DFT results

DFT (PBEsol) predicts that NiLaCd2 [No. 63] (+1.5% uniaxial strain along [010]) has a DOS near EF (about ±0.2 eV) of 0.484 states/eV per atom, a ΔE vs. the undeformed cell of 1.281 meV/atom and a uniaxial stress (+ tensile, − compressive) of 1.417 GPa.
hybrid DFT (HSE06) predicts that NaBSe2 [No. 122] has a conduction-band effective mass of 0.59 m₀.
TM gives B2 GaRu (-1.5% biaxial strain in the (001) plane) an atomic volume of 13.3 Å3/atom. As measured, unstrained GaRu (Pm-3m) has a volume of 13.64 Å³/atom (diffraction).
DFT (r2SCAN) predicts that Sc2FeRu3C2P2 [Cm] (-0.8% biaxial strain in the (100) plane) has an atomic volume of 13.1 Å3/atom.
GW (G0W0@HSE06) predicts that Ga4BPAs4 [Imm2] has a computed VBM–CBM gap of 1.12 eV.
DFT (PBEsol) predicts that Ga2Ag2Y [No. 139] (at 5 GPa) has a computed VBM–CBM gap of 0.00 eV.
AM05 predicts that Ti2Hg3Rb2S8 [No. 2] (remark: doubtful: it includes the strain energy of another functional's geometry) has a formation enthalpy of -0.89 eV atom⁻¹.
CHGNet 0.3.0 (machine-learned potential) predicts that ZrFeMnGe2 [No. 119] (+2% biaxial strain in the (110) plane) has a ΔE vs. the undeformed cell of 5.920 meV/atom and a ⟨σ∥⟩ (tension positive) of 2.949 GPa.
PBEsol+DMFT gives CuCo3CaB [No. 191] a max. long-lived d moment (PM state) of 0.519 Bohr magnetons, a max. d-shell μ_inst of 1.460 Bohr magnetons and an effective mass enhancement of 1.952.
DFT (r2SCAN) predicts that Al4PbBaSe4Te4 [No. 21] has an orientationally averaged effective hole mass (harmonic average) of 0.523 m₀ and a median energy of optical transitions of 5.014 eV.
DFT (PBEsol) gives Fe5B2Si [No. 140] (+1.6% uniaxial strain along [100]) an atomic volume of 9.4 Å3/atom.
DFT (r2SCAN) predicts that Cd4Hf3SnO12 [P-1] (-1.5% uniaxial strain along [001]) has an atomic volume of 12.2 Å3/atom.
MS0 gives AlCo4Ni3 [No. 123] an atomic volume of 11.0 Å3/atom.
EAM (force field) gives Al6AuNiPt2 [No. 156] an atomic volume of 16.8 Å3/atom.
DFT (PBEsol) predicts that TaMg5O6 [No. 12] (remark: doubtful: a missing or small moment may come from starting with too little spin, or none) has a formation enthalpy of -2.31 eV atom⁻¹.
MS0 predicts that In7P4As3 [No. 160] (R3m order with 43% unlike pairs) has a formation enthalpy of -0.25 eV atom⁻¹.
DFT (PBEsol) gives Ti4ZnRh [P4/nmm] (at 4 GPa) a DOS near EF (about ±0.4 eV) of 0.713 states/eV per atom.
DFT (r2SCAN) predicts that AuKCl4 [No. 14] (remark: doubtful) has an orientationally averaged effective hole mass (harmonic average) of 3.085 m₀.
DFT (PBEsol) predicts that LiTiIrSn [F-43m] has a computed minimum direct band gap of 1.541 eV.
PBEsol+DMFT gives ZrNiSb [Cmcm] a max. long-lived d moment (PM state) of 0.049 Bohr magnetons, a max. d-shell μ_inst of 1.038 Bohr magnetons and an effective mass enhancement of 1.089.
DFT (r2SCAN) gives ZnCeGe [No. 194] (remark: doubtful) a bulk elastic modulus of 73 GPa.
SevenNet-l3i5 (machine-learned potential) predicts that InAlSe2 [C2/c] (remark: doubtful: it relaxed to a cell whose proportions differ from the given one's by over 8%; without LO-TO splitting) has a highest phonon wavenumber at q = 0 (without LO–TO splitting) of 385 cm⁻¹.
PBEsol+DMFT predicts that FeC6Si2N6 [No. 164] has a max. long-lived d moment (PM state) of 0.023 Bohr magnetons and a max. d-shell μ_inst of 1.439 Bohr magnetons.
DFT (PBEsol) predicts that V2MgO5 [No. 63] has a conduction-band effective mass of 2.29 m₀.